First-principles data

crystal & space group & case & experimental value & theory & remark & result \\
\hline
NaCuF2 & P4/mmm & - & - & PBE+D3(BJ) & - & calculated band gap 0.0 eV \\
ordered TiSi$_{0.875}$Ge$_{0.125}$ & P2/m & ε_[100] = +1.2%, uniaxial & - & PBE & doubtful & energy relative to the unstrained cell 0.142 meV/atom \\
BaPtSn & P-6m2 & - & - & RPBE & doubtful: it includes the strain energy of another functional's geometry & energy of formation -0.7 eV/atom \\
ordered BaZr$_{0.5}$Ti$_{0.5}$O$_{3}$ & Pmm2 & -3% (001) biaxial strain & - & PW91 & - & mean electron mass 0.72 m_e \\
AuCdSn$_{2}$ & P-6m2 & ε_[11-20] = -1.2%, uniaxial & - & PBE & - & density of states within about 0.2 eV of the Fermi level 0.476 states/eV per atom; energy relative to the unstrained cell 0.441 meV/atom; uniaxial stress, positive in tension -0.368 GPa \\
BiCl3 & - & sheet & - & PBE & - & ionization energy 7.9 eV \\
c-Na$_{3}$PSe$_{4}$ & - & - & - & LDA & - & shear modulus (Hill average) 8.28 GPa; Young's modulus (Hill average) 22.57 GPa; elastic constant C11 45.81 GPa; elastic constant C12 18.38 GPa; elastic constant C44 5.83 GPa \\
FeB-type SiTi & - & at 2.5 gigapascals & - & PET-OMat-S (machine-learned potential) & - & volume 15 Å³/atom \\
ordered PbZr$_{0.5}$Ti$_{0.5}$O$_{3}$ & P4mm & - & - & PBEsol0 & - & calculated smallest direct gap 4.055 eV \\
scheelite LaNbO$_{4}$ & - & sheared by +4.5% between the [110] and [001] axes & - & SCAN & doubtful & hole mass (harmonic mean over directions) 2.316 m_e \\
In3SbBi2 & Pmm2 & +2% biaxial strain in the (001) plane, other dimensions held & - & PBEsol & doubtful & density of states within about 0.4 eV of the Fermi level 0.322 states/eV per atom \\
S$_{2}$Sn & Fd-3m & +1% (001) biaxial strain & - & CHGNet 0.3.0 (machine-learned potential) & - & volume 25 Å³/atom \\
C$_{5}$Ta$_{3}$Ti$_{2}$ & C2/m & ε_[010] = -1.5%, uniaxial & - & r2SCAN & - & volume 11 Å³/atom \\
In4NPAs2 & P-42m & - & - & GFN1-xTB (tight binding) & - & lowest optical phonon at the zone centre (negative if imaginary) 19.81 cm⁻¹ \\
CHf$_{2}$N & R-3m & ε_[0001] = +1%, uniaxial & - & CHGNet 0.3.0 (machine-learned potential) & - & volume 12 Å³/atom \\
FeMnNi$_{9}$Pt & Amm2 & ε_[100] = +3%, uniaxial & - & PBEsol & - & longest distance from Ni to its first shell of neighbours 2.561 Å \\
rock-salt FLi & - & - & band gap 13.6 eV (NaCl structure) & GW (G₀W₀@PBE) & - & calculated band gap 13.7 eV \\
tetragonal O$_{3}$PbTi & - & - & volume 12.67 Å³/atom (158 K, diffraction) & r2SCAN+rVV10 & - & volume 12 Å³/atom \\
AgCrSSe & R3m & uniaxial [0001] strain of +1.5%, laterally clamped & - & PBEsol & - & largest spin moment on one atom 2.720 μB; energy relative to the unstrained cell 1.865 meV/atom; uniaxial stress, positive in tension 2.363 GPa \\
C$_{2}$SiTi & P6$_{3}$mc & - & - & AM05+SOC & - & hole mass (harmonic mean over directions) 0.575 m_e \\
ordered Zn$_{0.5}$Hg$_{0.5}$I$_{2}$ & P-4m2 & ε_[100] = -2.4%, uniaxial & - & PBE+D3(BJ) & - & energy relative to the unstrained cell 2.239 meV/atom; uniaxial stress, positive in tension -0.808 GPa \\
ThCr2Si2-type As$_{2}$LaPd$_{2}$ & - & - & - & r2SCAN & - & volume 20 Å³/atom \\
B2 PdTi & - & - & - & AM05 & - & calculated band gap 0.0 eV \\
Hf$_{5}$Nb & Pmm2 & - & - & PBEsol & - & energy of formation 0.1 eV/atom \\
InO$_{3}$Sc & R3m & - & - & LDA & - & calculated band gap 2.2 eV \\
SnTe5 & - & sheet & - & PBEsol & - & density of states within about 0.2 eV of the Fermi level 0.425 states/eV per atom \\
B$_{4}$CrGd & Pbam & - & - & PBE+U & - & lattice constant a 5.973 Å; lattice constant b 11.54 Å; lattice constant c 3.478 Å \\
Ni3Sb2PCl & C2 & - & - & PBEsol & - & lattice constant a 10.94 Å; lattice constant b 7.738 Å; lattice constant c 7.689 Å; density 6.973 g/cm³; mean distance to the nearest neighbour 2.301 Å; β of the conventional cell 134.6 ° \\
BiO$_{6}$Sr$_{2}$V & I4/m & - & - & TPSS & doubtful: it includes the strain energy of another functional's geometry & energy of formation -2.3 eV/atom \\
ordered W$_{0.5}$Mo$_{0.5}$O$_{2}$ & P-6m2 & -3% (0001) biaxial strain & - & PBEsol & - & mean electron mass 0.68 m_e \\
ordered Ga$_{0.5}$Al$_{0.5}$As$_{0.5}$Sb$_{0.5}$ & P3m1 & - & - & PBE+D3 & - & lowest optical phonon at the zone centre (negative if imaginary) 49.73 cm⁻¹ \\
MgZnO2 & P3m1 & +2% biaxial strain in the (0001) plane & - & PBE+D3(BJ) & - & energy relative to the unstrained cell 5.389 meV/atom; mean in-plane stress, positive in tension 3.469 GPa \\